Simulation summary

According to SG4, VIrCo in P6_3/mmc (+1.5% biaxial strain in the (0001) plane) has a density of states within about 0.2 eV of the Fermi energy of 0.709 states/eV per atom, an E_strain of 10.90 meV atom⁻¹ and a mean in-plane normal stress in the tension-positive convention of 9.450 GPa.
According to SevenNet-l3i5 (machine-learned potential), Ti2NbIr in P4_2/mmc has a C44 of 34.80 GPa, a Poisson's ratio (Hill) of 0.415, an isotropic aggregate VP of 4.949 km/s, a transverse wave speed cT in a polycrystalline solid of 1.890 km/s and a θD from the mean sound velocity of 251.3 K.
According to hybrid DFT (HSE06), Al3GaPAsSb2 in Amm2 has a direction-averaged hole mass mh (harmonic mean) of 0.207 m_0 and an enthalpy of mixing ΔH_mix from the Amm2 end members Ga4PAsSb2 and Al4PAsSb2 of 5.911 meV atom⁻¹.
At the DFT (r2SCAN) level, HfRhPtPd in Pmmm shows a ΔHf of -0.96 eV per atom.
According to DFT (PBEsol), hexagonal InGaO3 in P63/mmc (+0.75% shear strain between [0001] and [11-20]) has an E_strain of 0.188 meV atom⁻¹ and a stress in shear of 0.696 GPa.
At the PBEsol+DMFT level, LaCo2Al in R-3m shows a long-time d-shell moment in the paramagnet (maximum over sites) of 0.485 μ_B, a max. instantaneous d moment of 1.480 μ_B and a quasiparticle mass renormalization of 1.666.
At the DFT (PBEsol) level, Rb2I2BrCl in Cm (1 + 1 superlattice) shows a ΔHf of -1.38 eV per atom.
Experiment gives NiTi (P21/m) a volume of 13.68 Å³/atom (diffraction). According to r²SCAN+rVV10, base-centered orthorhombic (BCO) NiTi has a mean atomic volume of 13.4 Å^3/atom.
According to DFT (LDA), Hf2CdN in Cmcm has a density of states within about 0.2 eV of the Fermi energy of 0.448 states/eV per atom.
According to DFT (r2SCAN), Ga6PAs5 in C222 has a direction-averaged hole mass mh (harmonic mean) of 0.139 m_0.
In experiments on Ba2GeS4 (Pnma), the volume is 26.92 Å³/atom (diffraction). At the hybrid DFT (HSE06) level, Ba2GeS4 in P2_1/m shows a mean atomic volume of 28.2 Å^3/atom.
According to AM05, MgVO3 in Cmcm (-3% uniaxial strain along [001], other dimensions held) has a magnetic moment of 0.20 μB/atom.
According to PBEsol on HSE06 bands with spin–orbit coupling, Mg2ZnO3 in Immm has a mean mobility of electrons over crystal directions at 300 K of 238.6 cm² V⁻¹ s⁻¹, an electron mobility along the stress direction at 300 K of 246.1 cm² V⁻¹ s⁻¹ and a mean transverse electron mobility (⊥ to the loading axis, 300 K) of 234.8 cm² V⁻¹ s⁻¹.
At the PBEsol+SOC level, manganese disulphide in R-3m (+3.6% biaxial strain in the (0001) plane) shows a magnetic moment of 1.00 μB/atom.
At the PET-OMAD-S+D3(BJ) (machine-learned potential) level, HfSeS in P3m1 (1 + 1 superlattice) shows a mean atomic volume of 21.4 Å^3/atom.
At the hybrid DFT (HSE06) level, YRhH6 in R-3m shows an electron band mass of 0.50 m_0.
According to r²SCAN+rVV10, La2IrAg in R3m has a ΔHf of -0.49 eV per atom.
At the rev-vdW-DF2 level, BaLaGa4 in P6/mmm shows a mean atomic volume of 26.0 Å^3/atom.
According to HISS, Pb2Ge3Si3 in Amm2 (remark: doubtful) has a computed VBM–CBM gap of 0.30 eV.
According to vdW-DF2, Ba2Cd6BiSb in Amm2 has a computed VBM–CBM gap of 0.00 eV.
At the HISS+SOC level, Ta3VMo2 in P4/mmm shows a mean atomic volume of 16.3 Å^3/atom.
According to MACE-MPA-0 (machine-learned potential), InGa3NSb3 in Cm has a lowest optical phonon frequency at Γ (imaginary shown as negative) of -129.3 cm⁻¹.
According to hybrid DFT (HSE06), Ag2CdVTe4 in I-42m (-0.5% uniaxial strain along [001]) has a computed VBM–CBM gap of 0.00 eV.
According to DFT (PBEsol), ZrNi2Cu3 in P6/mmm has a density of states within about 0.2 eV of the Fermi energy of 0.571 states/eV per atom, a GH of 75.99 GPa, a modulus of elasticity (Hill average) of 199.3 GPa, a C11 of 291.4 GPa, a C12 of 130.7 GPa and a C13 of 109.5 GPa.
According to GFN1-xTB (tight binding), GaAl4As5 in I-4m2 has a GH of 28.20 GPa, a modulus of elasticity (Hill average) of 73.85 GPa, a Poisson's ratio (Hill) of 0.309, a Vickers hardness (empirical model) of 4.259 GPa, an isotropic aggregate VP of 4.966 km/s and a transverse wave speed cT in a polycrystalline solid of 2.609 km/s.
According to hybrid DFT (HSE06), BaPt2As in I-42d (-3% uniaxial strain along [110], other dimensions held) has a density of states within about 0.2 eV of the Fermi energy of 0.189 states/eV per atom and a uniaxial normal stress (compression negative) of -2.579 GPa.
When MgTe (P63mc) is measured, the volume is 33.00 Å³/atom (diffraction). At the r²SCAN+D3(BJ)-ATM level, NiAs-type magnesium telluride in P6_3/mmc shows a mean atomic volume of 25.9 Å^3/atom.
According to DFT (r2SCAN), Mg8SeSTe6 in Pm (remark: without LO-TO splitting) has a highest-frequency Γ mode without LO–TO splitting of 313 cm⁻¹.
According to r²SCAN+D3(BJ), Ta2MoCO2 in Pm (on the lattice of Ta2MoCN2) has a density of states within about 0.2 eV of the Fermi energy of 0.574 states/eV per atom.
According to BEEF-vdW, Hf3Se5Te in P3m1 has a ΔHf of -1.23 eV per atom.
At the DFT (PBEsol) level, Na2AgP in Cmcm shows a direction-averaged hole mass mh (harmonic mean) of 0.472 m_0, a GH of 18.00 GPa, a modulus of elasticity (Hill average) of 46.00 GPa, a Poisson's ratio (Hill) of 0.278 and an isotropic aggregate VP of 4.020 km/s.
According to DFT (r2SCAN), InGa3AlAs5 in R3m has an electron band mass of 0.05 m_0.